Q: What does DFT (PBE) give for lanthana (La2O3) (space group R-3c)?
A: The ΔE (vs. Ia-3 phase) is 55.63 meV atom⁻¹.

Q: What does DFT (PBEsol) give for SnHfSO (space group P3m1) (remark: without LO-TO splitting)?
A: The ω_max(Γ) is 433 cm⁻¹.

Task: estimate the HSE06 hybrid DFT result for CdPbS2 (space group P3m1) (at 1.5 GPa).
Answer: calculated min. direct gap 2.577 eV

Task: estimate the HSE06 hybrid DFT result for ordered Sc0.25In0.75N (space group Cm).
Answer: calculated E_gap 1.87 eV

Task: estimate the PET-OMat-S (machine-learned potential) result for ordered Cd0.2Mg0.8O (space group I-4m2) (+1.6% biaxial strain in the (001) plane).
Answer: ΔE vs. the undeformed cell 1.938 meV atom⁻¹ and average of the two in-plane principal stresses (tension taken as positive) 1.341 GPa

Task: estimate the MACE-MPA-0 (machine-learned potential) result for InScO3 (space group R3c).
Answer: bulk elastic modulus 162 GPa

Q: What does PET-OMAD-S (machine-learned potential) give for GaIn2Y3N6 (space group P4mm)?
A: The lowest zone-centre optic mode frequency (negative when imaginary) is -222.9 cm⁻¹.

Q: What does DFT (PBE) give for hcp zirconium (+1% uniaxial strain along [11-20])?
A: The lattice constant a is 3.233 Å, the lattice parameter c is 5.158 Å, the ρ is 6.447 g/cm^3, the mean nearest-neighbor separation is 3.184 Å, the shortest Zr nearest-neighbour distance is 3.184 Å and the maximum first-shell Zr–neighbour separation r_max is 3.265 Å.
Measurements on unstrained Zr (P63/mmc) find a density of 6.51 g/cm³. Measurements on unstrained Zr (hcp, P63/mmc) find a = 3.229, c = 5.141 Å.

Q: What does DFT (PBEsol) give for SiO2 (space group P6222) (+0.5% biaxial strain in the (0001) plane)?
A: The ΔE vs. the undeformed cell is 0.280 meV atom⁻¹ and the average of the two in-plane principal stresses (tension taken as positive) is 0.722 GPa.

Q: What does DFT (PBEsol) give for NaPF6 (space group Fm-3m)?
A: The volume is 15.1 Å³ per atom.
In the lab, it shows a volume of 13.79 Å³/atom (diffraction).

Task: estimate the rSCAN result for scandium oxysulfide (Sc2O2S) (space group I4/mmm) (on the lattice of Sc2O2Se).
Answer: average electron effective mass 5.00 m₀

Task: estimate the r2SCAN meta-GGA result for Ir2CoNiSi4 (space group Pm) (+5.4% shear strain between [001] and [010]) (remark: doubtful).
Answer: electronic density of states near the Fermi level (within about 0.2 eV) 0.222 states/eV per atom

Task: estimate the DFT (PBE) result for PbFCl-type zirconium oxysulfide (-1.5% biaxial strain in the (001) plane) (remark: doubtful).
Answer: ε_s 22.0

Task: estimate the r2SCAN meta-GGA result for LaHO2 (space group P21/m) (-1.5% biaxial strain in the (001) plane).
Answer: hole conductivity effective mass (directional harmonic mean) 2.975 m₀, ΔE vs. the undeformed cell 3.215 meV atom⁻¹ and average of the two in-plane principal stresses (tension taken as positive) -2.387 GPa

Q: What does DFT (PBE) give for ordered In0.5Ga0.5 (space group Aem2) (+2.4% uniaxial strain along [001])?
A: The electronic density of states near the Fermi level (within about 0.2 eV) is 0.251 states/eV per atom, the ΔE vs. the undeformed cell is 1.712 meV atom⁻¹ and the uniaxial stress (tension positive) is 1.010 GPa.

Q: What does r²SCAN+rVV10 give for GeSi6C7 (space group R3m)?
A: The formation energy is -0.26 eV atom⁻¹.

Task: estimate the DFT (PBEsol) result for In7N2P3As2 (space group Cm) (-1% biaxial strain in the (010) plane).
Answer: maximum first-shell As–neighbour separation r_max 2.622 Å and out-of-plane strain normal to (010) 0.791 %

Task: estimate the SevenNet-0 (machine-learned potential) result for Co3Rh3WTa (space group P-4m2).
Answer: lowest zone-centre optic mode frequency (negative when imaginary) 71.48 cm⁻¹

Task: estimate the DFT (PBEsol) result for Ru3NbO8 (space group Cmmm).
Answer: electronic density of states near the Fermi level (within about 0.4 eV) 0.523 states/eV per atom

Task: estimate the DFT (PBEsol) result for B2 CoHf.
Answer: magnetization M 0.33 μB per atom

Q: What does PET-OMAD-S (machine-learned potential) give for Al2Mo (space group I41/amd) (-1% biaxial strain in the (001) plane)?
A: The ΔE vs. the undeformed cell is 1.911 meV atom⁻¹ and the average of the two in-plane principal stresses (tension taken as positive) is -2.080 GPa.

Q: What does PET-MAD-S 1.6 (machine-learned potential) give for LuH3O3 (space group P63) (-1.5% biaxial strain in the (11-20) plane)?
A: The ΔE vs. the undeformed cell is 1.760 meV atom⁻¹ and the average of the two in-plane principal stresses (tension taken as positive) is -2.241 GPa.

Task: estimate the DFT (PBEsol) result for Si3N2P2 (space group P21/m).
Answer: lowest zone-centre optic mode frequency (negative when imaginary) 104.7 cm⁻¹

Q: What does SevenNet-0 (machine-learned potential) give for ordered Sc0.75In0.25N (space group C2/m)?
A: The volume is 11.8 Å³ per atom.